Simulation summary

At the DFT-PBEsol level, Au3La2Zn in Pmm2 shows an electronic DOS in a window of about ±0.2 eV centered on the Fermi energy of 0.733 states/eV per atom, a Hill shear modulus of 23.52 GPa, an isotropic Young's modulus in the Voigt–Reuss–Hill (VRH) scheme of 64.32 GPa, a polarization-averaged intraband plasma energy of 4.231 eV, a ⟨ρλ⟩ (orientational average) of 14.87 10⁻¹⁶ Ω m² and a ν_H of 0.367.

At the HSE03 level, Al2At3 in I41/amd (on the lattice of Tl2At3) shows a calculated band-gap energy of 0.00 eV.

At the PBE0+SOC level, Zn2HfTiO6 in R3 shows an elastic stiffness c33 of 294.2 GPa, an elastic stiffness c44 of 83.06 GPa, a ν_H of 0.314, a polycrystalline longitudinal sound velocity of 6.805 km/s, a transverse sound velocity v_t of the polycrystalline aggregate of 3.545 km/s and a Θ_D (elastic) of 533.5 K.

According to DFT-HSE06, La2PdSi in Amm2 (on the lattice of La2CuSi) has a calculated band-gap energy of 0.00 eV.

When Mg2O4Si (forsterite, Pnma) at ambient pressure is measured, the band gap is 8.8 eV (298 K, approximate value). According to DFT-r2SCAN, Mg2O4Si in I-42d (at 6 GPa) has a calculated smallest valence-to-conduction band gap at the same k-point of 6.130 eV.

According to DFT-r2SCAN, CdNY3 in Pm-3m has a lowest optical phonon frequency at Γ (imaginary shown as negative) of 100.3 1/cm.

Measurements on unstrained H6Rb2Si (Fm-3m) find a highest zone-centre phonon of 1742 cm⁻¹ (powder, Raman). At the PET-OMAD-S (machine-learned potential) level, H6Rb2Si in Fm-3m (on the lattice of Cs2SiH6) (remark: without LO-TO splitting) shows a highest Γ-point phonon frequency of 1702 1/cm.

According to Stillinger-Weber (force field), Cd2SSe in R3m (-3% biaxial strain in the (0001) plane) has an energy relative to the unstrained structure of 19.39 meV atom⁻¹ and an average in-plane stress (tensile positive) of -4.088 GPa.

At the DFT (LDA) level, BrCa4IN2 in R-3m shows a mean atomic volume of 20.2 A^3/atom.

At the DFT-r2SCAN level, Ba2Ga2AlSi in P-4m2 shows a mean atomic volume of 27.9 A^3/atom.

At the DFT-r2SCAN level, Cr4HfTi in F-43m shows a lowest optical phonon frequency at Γ (imaginary shown as negative) of 178.9 1/cm.

According to HSE06+D3(BJ), HfSeTe in P3m1 (+2% biaxial strain in the (0001) plane) has a mean atomic volume of 26.8 A^3/atom.

According to DFT-r2SCAN, GeO8Ti3 in C2/m has a lattice parameter a of 9.094 Å, a lattice parameter b of 5.881 Å, a c-axis length of 4.550 Å, a ρ of 4.698 g cm⁻³, an average nearest-neighbor distance ⟨d_NN⟩ of 1.914 Å and a conventional-cell β of 90.15 °.

According to DFT-HSE06, LaPtP in I41md has a mean atomic volume of 21.0 A^3/atom.

At the AM05 level, MnPd2Pb in Fm-3m shows a lowest optical phonon frequency at Γ (imaginary shown as negative) of 96.32 1/cm.

According to DFT-r2SCAN, CuPt2W in Pmmm (remark: without LO-TO splitting) has a highest Γ-point phonon frequency of 201 1/cm.

At the DFT-r2SCAN level, H6LiMgRh in F-43m shows a harmonic average of the effective mass of holes over crystal directions of 0.626 m₀.

At the DFT-HSE06 level, AlCoSi in P21/m shows a mean atomic volume of 13.2 A^3/atom.

According to PET-OMAD-S (machine-learned potential), wurtzite OZn (+0.8% biaxial strain in the (11-20) plane) has an energy relative to the unstrained structure of 0.813 meV atom⁻¹ and an average in-plane stress (tensile positive) of 1.412 GPa.

According to DFT-PBEsol, Ag2AlBaMg in Imm2 has a lowest optical phonon frequency at Γ (imaginary shown as negative) of 66.41 1/cm.

Experiment gives unstrained NaYO2 (C2/c) a volume of 13.62 Å³/atom (diffraction). At the PET-OMat-S (machine-learned potential) level, NaYO2 in P63/mmc (+1% uniaxial strain along [11-20]) shows a mean atomic volume of 14.4 A^3/atom.

According to DFT-r2SCAN, InIrRhTi in I-4m2 (-1% biaxial strain in the (001) plane) has an electronic DOS in a window of about ±0.2 eV centered on the Fermi energy of 0.289 states/eV per atom, a ⟨v_F⟩ of 6.718 10⁵ m/s, an energy relative to the unstrained structure of 2.888 meV atom⁻¹ and an average in-plane stress (tensile positive) of -2.812 GPa.

According to r2SCAN+SOC, Au3BCa in P-6m2 has an electronic DOS in a window of about ±0.2 eV centered on the Fermi energy of 0.351 states/eV per atom.

According to DFT (LDA), Ag2HgGeS2Te2 in C2 (-4.5% uniaxial strain along [010], other dimensions held) has an energy relative to the unstrained structure of 9.566 meV atom⁻¹ and an applied uniaxial stress (σ > 0 for tension) of -2.552 GPa.